Compound  Space group  Case  experimental value  Functional  Calculated energy band gap [eV]
rhombohedral AlGaInScO6  R3  biaxially strained by +3% in the (0001) plane, cell otherwise fixed  -  rev-vdW-DF2  2.62
monoclinic SnNiAg2  Pm  (001) in-plane biaxial strain of +2.25%  -  DFT-LDA  0.00
InBNSb  R3m  +1.5% uniaxial strain along [11-20], other dimensions held  -  GGA-PBEsol  0.00
monoclinic Hg4Te2SeS  Cm  -  -  r²SCAN  1.14
A15 Mo3Ga  Pm-3n  +1% biaxial strain in the (001) plane  unstrained Mo3Ga (Pm-3n): band gap = 0 eV (a metal, no gap)  GGA-PBE  0.00
wurtzite InP  P63mc  at a pressure of 1 GPa  InP (P63mc): band gap = 1.42 eV (nanostructure, 300 K, photoluminescence)  GGA-PBE  0.59
orthorhombic Pb2SSe  Amm2  -  PbS0.5Se0.5 (alloy, Fm-3m): band gap = 0.33 eV (300 K)  r²SCAN  1.04
rhombohedral Ta2AgCuO6  R32  -  -  PBE+U  1.43
ScSbSe3  -  two-dimensional (2D) nanosheet  -  GGA-PBEsol  0.54
CaH2O2  -  sheet, +3% biaxial strain in its plane  -  DFT-LDA  4.33
tetragonal GaAuTe2  I41/amd  -  -  GGA-PBE  0.00
tetragonal TaFeLaKO6  P4mm  in the KLaAlTaO6 lattice  -  r2SCAN+rVV10  0.00
BiSbS2I2  Pmn21  +1% uniaxial strain along [100]  -  DFT-LDA  1.43
zinc blende GaAs  -  -  band gap = 1.42 eV (zincblende, 297 K, earlier measurement quoted from literature)  GW (G0W0 from PBE)  1.36
monoclinic K6Si2O7  P21/c  uniaxially strained by +2.4% along [010], zero transverse strain  -  GGA-PBEsol  3.56
rhombohedral Cd2SeTe  R3m  (0001) in-plane biaxial strain of -1%  -  revPBE+D3(BJ)  0.29
hexagonal AlNb  P-6m2  -  -  PW91  0.00
tetragonal In2Pt8Te  P4/mmm  (001) in-plane biaxial strain of -4.5%  -  GGA-PBE  0.00
orthorhombic Mo4Ti  Fmmm  -  -  WC  0.00
Ru6Ge2Si  P-6  +1% biaxial strain in the (0001) plane  -  DFT-LDA  0.00
rock salt NaBr  -  at a pressure of 3 GPa  NaBr (NaCl structure, Fm-3m) at ambient pressure: band gap = 7.5 eV (approximate value)  PBE0@PBE  6.48
trigonal Zn2CaSb2  P-3m1  at a pressure of 4 GPa  Zn2CaSb2 (P-3m1) at ambient pressure: band gap = 0.26 eV (polycrystal, thermal gap from the Seebeck maximum)  GGA-PBE  0.00
rhombohedral GeSb2SeTe3  R3m  -  -  GGA-PBEsol  0.00
zinc-blende SnC  F-43m  -  -  GW (G0W0 from PBE)  1.31